| crystal | symmetry | case | method | average volume per atom [Å³/atom] | observed |
|---|---|---|---|---|---|
| monoclinic ordered Hf₀.₂₅Ti₀.₇₅Si | P2₁/m | -1.5% biaxial strain in the (001) plane | DFT-PBE | 15 | - |
| monoclinic ZrPtSe₄ | P2/m | - | PET-OMat-S+D3(BJ) (machine-learned potential) | 23 | - |
| cubic In₄AsN₃ | P4̄3m | - | CHGNet 0.3.0 (machine-learned potential) | 19 | - |
| tetragonal MgAl₂ | I4/mmm | at 4 GPa | DFT-PBEsol | 17 | - |
| trigonal Hf₃Nb₃Al₂C₄ | P3m1 | - | DFT-PBEsol | 14 | - |
| orthorhombic NbTi₃Si₂Ge₂ | Pmmm | +1.5% uniaxial strain along [010] | PET-OMat-S (machine-learned potential) | 16 | - |
| orthorhombic ordered Si₀.₅Sn₀.₅ | Imm2 | - | SevenNet-0 (machine-learned potential) | 27 | - |
| tetragonal LiBeAs | P4/nmm | +2% uniaxial strain along [100] | WC | 14 | unstrained LiBeAs (P4/nmm): volume = 14.57 Å³/atom (diffraction) |
| monoclinic Hf₂TiN₃ | C2/m | - | PET-OMAD-S (machine-learned potential) | 11 | - |
| rhombohedral B₂AsSb | R3m | - | DFT-PBEsol | 16 | - |
| matlockite-type BaFI | P4/nmm | -0.75% uniaxial strain along [110] | DFT-PBE | 31 | unstrained BaFI (P4/nmm): volume = 28.74 Å³/atom (diffraction) |
| orthorhombic In₂GaSb₃ | Imm2 | +3.6% uniaxial strain along [100] | PET-OMat-S (machine-learned potential) | 35 | - |
| orthorhombic Rb₂Pt₃S₄ | Fmmm | - | DFT-PBE | 26 | volume = 25.59 Å³/atom (diffraction) |
| rhombohedral PbSi₇C₈ | R3m | -1% biaxial strain in the (0001) plane | DFT-PBEsol | 11 | - |
| W3MoCrN5 | P3m1 | -0.5% uniaxial strain along [0001] | SevenNet-l3i5 (machine-learned potential) | 10 | - |
| In3Al3N4As2 | P3m1 | -1.5% biaxial strain in the (0001) plane | MACE-MPA-0 (machine-learned potential) | 17 | - |